MgZr3N [Pmmm] (-1.2% uniaxial strain along [100]) was studied in HSE06 hybrid DFT, where its atomic volume equals 18.9 Å3/atom.
Hf4InB2P [P-6m2, hexagonal] was studied in LDA (VWN), where its electronic density of states near the Fermi level (within about 0.2 eV) equals 0.526 states/eV per atom.
SnO2 [Pnma, orthorhombic] was studied in DFT (PBEsol), where its total (electronic + ionic) dielectric constant equals 9.6. In the lab, SnO2 (cassiterite, P42/mnm) shows a static permittivity of 14 (natural mineral, dielectric-liquid separation method).
rhombohedral Al4C3 (+1% strain applied along the [11-20] axis) was studied in DFT (PBEsol), where its atomic volume equals 11.5 Å3/atom. Experiment gives unstrained Al4C3 (R-3m) a volume of 11.42 Å³/atom (diffraction).
MgSnSbBi [R3m] was studied in r2SCAN meta-GGA (remark: doubtful; metallic, and in good metals electrons carry most of the heat; the lattice part leaves out scattering by electrons, so may be too high), where its average κL at 300 K equals 2.547 W/(m·K), its lattice thermal conductivity perpendicular to the c axis at 300 K equals 2.778 W/(m·K), its κL along the c axis at 300 K equals 2.083 W/(m·K) and its directionally averaged lattice thermal conductivity at 300 K without isotope scattering equals 2.562 W/(m·K).
YBi3O4Se2 [Amm2, orthorhombic] (ε_biax = +0.5% in the (001) plane) was studied in HSE12s, where its calculated Eg (direct) equals 2.578 eV.
Within HSE06 hybrid DFT, GeSi2 [Imma, orthorhombic] (under 6 GPa) is found to have a calculated E_gap of 0.96 eV.
Within WC, Cu4ZnAl [C2/m, monoclinic] (ε_biax = +1.5% in the (100) plane) is found to have an electronic density of states near the Fermi level (within about 0.2 eV) of 0.274 states/eV per atom.
NaInSnO4 [I-4, tetragonal] was studied in r2SCAN meta-GGA (remark: without LO-TO splitting), where its maximum zone-center phonon frequency (no LO-TO splitting) equals 731 1/cm.
Lu2Sc2S3O4 [Amm2, orthorhombic] was studied in DFT (PBEsol), where its speed of sound (longitudinal, polycrystalline) equals 5.482 km s⁻¹, its isotropic aggregate VS equals 2.950 km s⁻¹ and its Debye temperature (elastic) equals 400.9 K.
Within HSE06 hybrid DFT, MgAg2Cu [I4/mmm, tetragonal] (ε_biax = +1.2% in the (110) plane) is found to have a lowest Γ-point phonon frequency excluding acoustic modes (imaginary reported as negative) of 81.84 1/cm.
Within optB86b-vdW, Sn2C3 [I-4m2, tetragonal] (remark: doubtful: it includes the strain energy of another functional's geometry) is found to have an E_f of 1.17 eV atom⁻¹.
Tl3VSe4 [I-43m, cubic] (ε_biax = +3% in the (111) plane) was studied in HISS, where its calculated Eg (direct) equals 2.543 eV.
Zr4AlC2P [P-6m2, hexagonal] was studied in HSE06 hybrid DFT, where its electronic density of states near the Fermi level (within about 0.2 eV) equals 0.332 states/eV per atom.
V3Mo2 [R-3m, rhombohedral] was studied in PET-OMat-S (machine-learned potential), where its E_f equals -0.10 eV atom⁻¹.
Within PET-OMAD-S (machine-learned potential), La2GaSi3 [Pmm2, orthorhombic] is found to have a lowest Γ-point phonon frequency excluding acoustic modes (imaginary reported as negative) of -50.45 1/cm.